{"formula": "PdCo7", "sg": "Imm2, no. 44", "xc": "MACE-MPA-0 (machine-learned potential)", "formation energy [eV per atom]": 0.05}
{"formula": "Sn2Zn2SiO8", "sg": "C2/m, no. 12", "xc": "PBEsol", "volume [Å³ per atom]": 12.4}
{"formula": "KMnF3", "sg": "I4/mcm", "case": "+3% uniaxial strain along [001]", "xc": "PBEsol+U", "remark": "not the ground state", "net magnetic moment [μB per atom]": 1.00}
{"formula": "GaIn3PdSr", "sg": "Cm, no. 8", "case": "-1.5% [010] uniaxial strain, lateral dimensions fixed", "xc": "optB88-vdW", "density of states within about 0.4 eV of the Fermi level [states/eV per atom]": 0.397}
{"formula": "PuNTe", "sg": "P4/nmm, no. 129", "xc": "HSE06", "theoretical band gap [eV]": 0.00}
{"formula": "ZrBi12O20", "sg": "I23, no. 197", "xc": "MS1", "theoretical smallest direct gap [eV]": 2.946}
{"formula": "NiHfSi3", "sg": "Cmmm, no. 65", "xc": "PBEsol", "lowest optical phonon at the zone centre (negative if imaginary) [cm⁻¹]": 62.01}
{"formula": "Ti5VC6", "sg": "C2/m, no. 12", "xc": "PET-MAD-S 1.6 (machine-learned potential)", "volume [Å³ per atom]": 10.0}
{"formula": "Ruddlesden–Popper Ti2Sr3O7", "case": "+0.75% equibiaxial strain in (100)", "experiment": "unstrained Ti2Sr3O7 (I4/mmm): volume = 12.92 Å³/atom (diffraction)", "xc": "PBEsol", "volume [Å³ per atom]": 12.9}
{"formula": "SnMg2SiAs4", "sg": "I-42m, no. 121", "xc": "PBEsol", "volume [Å³ per atom]": 25.3}
{"formula": "Pb2CGe", "sg": "R3m, no. 160", "case": "+0.75% [0001] uniaxial strain", "xc": "r2SCAN", "lattice constant a [Å]": 4.083, "lattice constant c [Å]": 21.02, "density [g/cm³]": 8.188, "mean distance to the nearest neighbour [Å]": 2.430, "shortest distance from C to its first shell of neighbours [Å]": 2.300, "longest distance from C to its first shell of neighbours [Å]": 2.451}
{"formula": "InPtCoMg", "sg": "P4/mmm, no. 123", "xc": "SevenNet-0 (machine-learned potential)", "volume [Å³ per atom]": 15.7}
{"formula": "Mg4HgS5", "sg": "I-4, no. 82", "case": "+3% [110] uniaxial strain", "xc": "r2SCAN", "hole mass (harmonic mean over directions) [m_e]": 0.734, "energy relative to the unstrained cell [meV/atom]": 2.862, "uniaxial stress, positive in tension [GPa]": 1.370}
{"formula": "In3Cu3Ag", "sg": "I4mm, no. 107", "xc": "r2SCAN", "remark": "doubtful: it includes the strain energy of another functional's geometry", "formation energy [eV per atom]": 0.08}
{"formula": "Ni2PdPtFe6", "sg": "P4mm, no. 99", "xc": "MACE-MPA-0 (machine-learned potential)", "elastic constant C44 [GPa]": 103.1, "Poisson's ratio (Hill average)": 0.340, "longitudinal speed of sound in a polycrystal [km/s]": 4.906, "transverse speed of sound in a polycrystal [km/s]": 2.414, "elastic Debye temperature [K]": 346.1}
{"formula": "AlIn4AgSe8", "sg": "P-42m, no. 111", "xc": "PBEsol", "volume [Å³ per atom]": 27.3}
{"formula": "MnNi2In3", "sg": "P4/mmm", "case": "at 1.5 GPa", "xc": "HSE06", "density of states within about 0.4 eV of the Fermi level [states/eV per atom]": 0.294, "largest spin moment on one atom [μB]": 4.351}
{"formula": "InZr2N MAX phase", "case": "-1.6% equibiaxial strain in (0001)", "xc": "HSE06", "density of states within about 0.2 eV of the Fermi level [states/eV per atom]": 0.320, "energy relative to the unstrained cell [meV/atom]": 7.254, "mean in-plane stress, positive in tension [GPa]": -4.405}
{"formula": "PdCaPO6", "sg": "P312, no. 149", "xc": "r2SCAN", "formation energy [eV per atom]": -1.75}
{"formula": "MoZrNbN2", "sg": "R3m", "xc": "r2SCAN", "density [g/cm³]": 8.122, "mean distance to the nearest neighbour [Å]": 2.177, "lattice constant a [Å]": 3.110, "lattice constant c [Å]": 22.56, "mean distance from the Mo site to its 3 nearest neighbours [Å]": 2.121}
{"formula": "AuNiS2", "sg": "C2/c", "xc": "HSE06", "theoretical band gap [eV]": 0.00}
{"formula": "InGa6P4Sb3", "sg": "Cm", "xc": "PET-OMat-S (machine-learned potential)", "shear modulus (Hill average) [GPa]": 33.23, "Young's modulus (Hill average) [GPa]": 82.94, "Poisson's ratio (Hill average)": 0.248, "Vickers hardness (empirical estimate) [GPa]": 5.018, "longitudinal speed of sound in a polycrystal [km/s]": 4.539, "transverse speed of sound in a polycrystal [km/s]": 2.628}
{"formula": "Bi3Ca7O2", "sg": "I4/mmm, no. 139", "xc": "vdW-DF-C09", "volume [Å³ per atom]": 24.4}
{"formula": "Al4B3P7", "sg": "Imm2, no. 44", "xc": "r2SCAN", "mean electron effective mass [electron masses]": 0.36}